Calculated properties

According to DFT (PBEsol), hcp Hf (P63/mmc) has an electrical resistivity at 300 K of 30 uOhm cm. In experiments on it, the resistivity is 35.1 μΩ cm (hcp, 298 K).
According to DFT (r2SCAN), hexagonal PtRu3 (P-6m2) has an electrical resistivity at 300 K of 11 uOhm cm.
At the DFT (r2SCAN) level, bcc K shows an electrical resistivity at 300 K of 3 uOhm cm. In the lab, it shows a resistivity of 6.29 μΩ cm (273 K, electrical conductivity).
At the DFT (r2SCAN) level, rutile RuO2 (under biaxial strain of +1% in the (001) plane) shows an electrical resistivity at 300 K of 38 uOhm cm. Experimentally, unstrained RuO2 (P42/mnm) has a resistivity of 50 μΩ cm.
At the DFT (PBEsol) level, TiRhAl2 (P3m1) (on the lattice of TiAgAl2) (remark: doubtful) shows an electrical resistivity at 300 K of 113 uOhm cm.
At the DFT (r2SCAN) level, rocksalt LaTe (pressure: 1.5 GPa) shows an electrical resistivity at 300 K of 28 uOhm cm. As measured, LaTe (NaCl type, Fm-3m) at ambient pressure has a resistivity of 50 μΩ cm.
At the DFT (PBEsol) level, rocksalt NbC (uniaxially strained by -0.75% along [001]) shows an electrical resistivity at 300 K of 18 uOhm cm. In experiments on unstrained NbC (Fm-3m), the resistivity is 19 μΩ cm.
According to DFT (PBEsol), tetragonal ZrTiHf2N4 (I-4m2) has an electrical resistivity at 300 K of 18 uOhm cm.
According to DFT (r2SCAN), Ag (+4.5% shear deformation between [001] and [110]) has an electrical resistivity at 300 K of 2 uOhm cm. In the lab, unstrained Ag (Fm-3m) shows a resistivity of 1.59 μΩ cm (bulk).
According to DFT (PBEsol), Ti2CGa MAX phase has an electrical resistivity at 300 K of 13 uOhm cm.
According to DFT (PBEsol), tetragonal ScZrN2 (P4/mmm) (superlattice, 1/1 stacking) (remark: doubtful) has an electrical resistivity at 300 K of 10 uOhm cm.
At the DFT (r2SCAN) level, cubic Laves phase LuAl2 (Fd-3m) shows an electrical resistivity at 300 K of 21 uOhm cm.
According to DFT (PBEsol), L12 Al3Lu (Pm-3m) has an electrical resistivity at 300 K of 7 uOhm cm.
According to DFT (r2SCAN), ε-HfH2 (I4/mmm) (-0.8% biaxial strain in the (001) plane) has an electrical resistivity at 300 K of 15 uOhm cm.
At the DFT (r2SCAN) level, hexagonal AlNbTiC (P-6m2) shows an electrical resistivity at 300 K of 23 uOhm cm. Experimentally, AlNbTiC (P63/mmc) has a resistivity of 78 μΩ cm (300 K).
According to DFT (PBEsol), tetragonal Cu2AgPt (I-4m2) has an electrical resistivity at 300 K of 3 uOhm cm.
According to DFT (PBEsol), hexagonal MoP (P-6m2) (pressure: 2 GPa) has an electrical resistivity at 300 K of 10 uOhm cm.
According to DFT (PBEsol), kotulskite (PdTe) (under biaxial strain of -0.75% in the (0001) plane) has an electrical resistivity at 300 K of 22 uOhm cm. In experiments on unstrained PdTe (NiAs-type hexagonal, P63/mmc), the resistivity is 61.7 μΩ cm (single crystal, 300 K, four-probe resistivity).
At the DFT (r2SCAN) level, cubic HfC (Fm-3m) (fixed NbC cell) shows an electrical resistivity at 300 K of 9 uOhm cm. When unstrained HfC (rock salt, Fm-3m) is measured, the resistivity is 45 μΩ cm.
According to DFT (PBEsol), rhombohedral NbVCB (R3m) (fixed VNbCN cell) has an electrical resistivity at 300 K of 27 uOhm cm.
At the DFT (PBEsol) level, tetragonal Mo2Ta (I4/mmm) shows an electrical resistivity at 300 K of 4 uOhm cm.
At the DFT (r2SCAN) level, hcp Zn (P63/mmc) (under biaxial strain of -1.2% in the (0001) plane) shows an electrical resistivity at 300 K of 5 uOhm cm. As measured, unstrained Zn (hexagonal, P63/mmc) has a resistivity of 5.92 μΩ cm (298 K).
According to DFT (r2SCAN), B2 RuZr (Pm-3m) has an electrical resistivity at 300 K of 6 uOhm cm.
At the DFT (PBEsol) level, tetragonal Ga3Ta (I4/mmm) shows an electrical resistivity at 300 K of 28 uOhm cm.